rock-salt MgS by r2SCANh => static dielectric constant 14; vs experiment: static permittivity 11 (rock salt)
OsGe$_2$ (space group C2/m) by HSE06, corrected for spin-orbit coupling => formation energy -0.2 eV per atom
ilmenite NiTiO3 (space group R-3) by optB86b-vdW => spin moment of Ni 1.47 μB; vs experiment: ordered moment 2.2 μB (trigonal, for Ni, 4.2 K)
orthorhombic ZrSrO$_3$ (space group Pnma), with r2SCAN cell and atomic positions by HSE06 => calculated band gap 5.3 eV
CoPS$_3$ (space group C2/m) by r2SCAN => formation energy -0.4 eV per atom
A15 GaMo$_3$ by AM05 => lattice constant a 4.906 Å; vs experiment: a = 4.938 Å (35 K, diffraction)
ilmenite TiFeO$_3$ (space group R$\bar{3}$) by HSE06+D3 (remark: D3 may have made this false) => volume 10 Å³ per atom; vs experiment: volume 10.53 Å³/atom (diffraction)
Mn$_5$Si$_3$O$_{12}$ garnet by HSEsol => spin moment of Mn 4.37 μB
beta-GaLiO$_2$, with r2SCAN cell and atomic positions by G0W0 from PBE => calculated least direct gap 5.85 eV; vs experiment: band gap 5.6 eV (orthorhombic)
ε-CoSi by RPBE => magnetic moment 0.0 μB per atom
skutterudite Ru$_4$CeP$_{12}$ by BLYP (remark: in its own antiferromagnetic order) => magnetic moment 0.0 μB per atom
Ir$_2$Lu (space group Fd$\bar{3}$m) by BLYP => lattice constant a 7.624 Å; vs experiment: a = 7.46 Å (diffraction)
A15 GaCr$_3$ by vdW-DF3-opt2 => lattice constant a 4.558 Å; vs experiment: a = 4.645 Å (Cr3Si type)
A15 AlNb$_3$ by HSE06 => formation energy -0.2 eV per atom; vs experiment: formation enthalpy -0.2 eV/atom (powder, 298 K, Knudsen effusion vapour pressure)
CrAs (space group Pnma) by optB86b-vdW (remark: in its own antiferromagnetic order) => magnetic moment 0.0 μB per atom; vs experiment: CrAs (zincblende, F-43m): saturation moment per atom 1.5 μB (film, 300 K, epitaxial on GaAs(001), field in plane, SQUID magnetometry)
AuCl$_3$ (space group P2$_1$/c) by r2SCAN-L => formation energy -0.4 eV per atom; vs experiment: formation enthalpy -117 kJ/mol (298 K)
delta-Er2S3 (space group P21/m), on the r2SCAN structure by PBEsol with ACBN0's U's (remark: 4f levels left out) => calculated band gap 2.5 eV; vs experiment: band gap 2.58 eV (monoclinic, single crystal)
rock-salt KBr, r2SCAN+rVV10 optimized structure by QSGW => calculated band gap 8.6 eV; vs experiment: band gap 7.3 eV (300 K)
FeOCl (space group Pmmn) by r2SCAN+D3 => formation energy -1.4 eV per atom; vs experiment: formation enthalpy -411 kJ/mol, or -1.42 eV/atom (powder, 298.15 K, HCl solution calorimetry)
NbFeSb (space group F-43m) by r2SCAN => bulk modulus 179 GPa
Ag$_2$NbS$_8$P$_2$ (space group Pnma) by RPBE (remark: it relaxed far from the starting structure) => formation energy -0.4 eV per atom
half-Heusler BiPdEr by RPBE => formation energy -0.9 eV per atom
orthorhombic SnCd$_2$O$_4$, with r2SCAN cell and atomic positions by an optimally tuned hybrid with spin-orbit coupling => calculated band gap 2.4 eV
alpha-NiS (space group P63/mmc) by r2SCAN+D4 (remark: in its own antiferromagnetic order) => magnetic moment 0.0 μB per atom
PbCl2-type BaBr$_2$ by HSE06+D3 => volume 33 Å³ per atom; vs experiment: volume 33.90 Å³/atom (diffraction)
Pd2Al (space group Pnma) by r2SCAN => cohesive energy 4.76 eV per atom
α-CaF$_2$ by rev-vdW-DF2 (remark: without LO-TO splitting) => highest zone-center phonon 321 cm⁻¹; vs experiment: highest zone-centre phonon 323 cm⁻¹ (fluorite, single crystal, 300 K, Raman spectroscopy)
ScPd (space group Pm-3m) by PET-OMat (a learned potential that was trained on PBE), at its own relaxed structure and not DFT's => formation energy -0.9 eV per atom; vs experiment: formation enthalpy -179 kJ/mol, or -0.926 eV/atom
CsCl-type PtSc by r2SCAN+rVV10 => formation energy -1.3 eV per atom; vs experiment: formation enthalpy -209.6 kJ/mol
B1 LiCl by revPBE+D3 => TO phonon at Γ 232 cm⁻¹; vs experiment: zone-centre TO phonon 191 cm⁻¹ (infrared reflectivity oscillator fit)
barite-type CrBaO$_4$ by r2SCAN => formation energy -2.6 eV per atom; vs experiment: formation enthalpy -1428 kJ/mol (298 K)
chalcopyrite-type ZnSiP$_2$ by BLYP (remark: of the electrons alone, at long wavelengths) => refractive index 3.24, birefringence 0.0221; vs experiment: refractive index 3.31 (at 600 nm, in the basal plane, 300 K), size of the birefringence 0.0065 (at 2066 nm, 77 K)